Al, (001) thin film, approx. thickness 10 Å, Ni instead of the outermost Al / WC (remark: doubtful) / average DOS within approximately ±0.2 eV of the Fermi level: 0.494 states/eV per atom
Mo4S5Se3 in P3m1, no. 156, Va_S× center (site 5 of 5), 36-atom cell, chemical potentials of the pure elements / PBE+D3(BJ) / E_f: 3.4 eV
InMnO3 in P63/mmc, no. 194, In_Mn× center, 30-atom simulation cell / PBEsol (remark: not the ground state) / mean outward relaxation of the nearest neighbours around the defect: 0.135 Å / maximum host-atom displacement Δr_max: 0.169 Å
Li2AgSb in Cmcm, no. 63, Te_Sb center, on 1 of 8 sublattice sites / WC (remark: doubtful: it includes the strain energy of another functional's geometry) / substitution energy E_sub: -0.4 eV
CuAu-ordered Ga2PAs, Ga_As× center, 32-atom cell, chemical potentials of the pure elements / rSCAN (remark: doubtful: it includes the strain energy of another functional's geometry) / E_f: 2.6 eV
MoSi5C6 in Cm, no. 8, N_C center (site 6 of 6), on 1 of 18 sublattice sites / PBEsol / substitution energy E_sub: -2.1 eV
HfZrAs4 in Pmn21, no. 31, (100) facet, 5.5 Å thin film / MACE-MPA-0 (machine-learned potential) / surface energy per unit area: 1.3 J/m^2
HfSiSe in P4/nmm, no. 129, (100) facet, 5.3 Å thin film / revPBE (remark: doubtful: it includes the strain energy of another functional's geometry) / surface energy per unit area: 1.8 J/m^2
MoS2, Sb substituting for S in a sheet, 4.17% Sb / PBEsol / vertical height h between the lowest and highest atoms: 3.658 Å / mean distance between the dopant and its 3 nearest neighbours: 2.780 Å / ΔA_atom/A_atom: 0.162 %
FeSb in P63/mmc, no. 194, (11-20) facet, 4.0 Å thin film / PET-OMat-S (machine-learned potential) / surface energy per unit area: 0.9 J/m^2
SrCaSTe in R3m, no. 160 / PBE / formation energy from the elements: -1.9 eV per atom
In2Ga2PAs2Sb in Pm, no. 6 / PBEsol / average nearest-neighbor distance around Ga (CN = 4): 2.506 Å / average nearest-neighbor distance around In (CN = 4): 2.642 Å
SnO2 in P3121, no. 152, (0001) facet, 8.3 Å thin film / HSE06 / calculated energy gap: 3.3 eV [experiment: bulk SnO2 (P42/mnm): band gap 3.6 eV (300 K, optical)]
Si4C in Cm, no. 8, Va_Si× center (site 1 of 8), 30-atom supercell, Si-rich conditions / PBEsol / E_f: 0.2 eV
β-Co / PBEsol / cell volume per atom: 10 Å³ per atom [experiment: volume 11.17 Å³/atom (diffraction)]
WMo3SeTe7 in P3m1, no. 156, Va_Te× center (site 1 of 7), 36-atom cell, chemical potentials of the pure elements / PET-OMat-S (machine-learned potential) (remark: doubtful: it includes the strain energy of another functional's geometry) / E_f: 2.1 eV
ScInAl2O6 in R3 / LAK (remark: doubtful: it includes the strain energy of another functional's geometry) / formation energy from the elements: -3.1 eV per atom
GeS, Va_Ge× center in a sheet, 32-atom simulation cell / PBE / CBM depth below vacuum: 4.9 eV
Lu2Pd2In in P4/mbm, no. 127 / PBEsol / cell volume per atom: 20 Å³ per atom
ScNbInC in P63mc, no. 186 / PBEsol / calculated energy gap: 0.0 eV
TiWCP in R3m, O substituting for P, 1 in 7 / LDA / average DOS within approximately ±0.4 eV of the Fermi level: 0.461 states/eV per atom
Sb2SeTe2 in R3m, no. 160, isolated sheet, 1 monolayer / LAK (remark: doubtful) / CBM depth below vacuum: 3.9 eV
HfZr3Nb4N8 in P-6m2, no. 187 / PBE (remark: doubtful: it includes the strain energy of another functional's geometry) / formation energy from the elements: -1.4 eV per atom
SnGe in F-43m, no. 216, (110) facet, slab thickness 4.4 Å, H-passivated / rev-vdW-DF2 / ionisation energy: 5.1 eV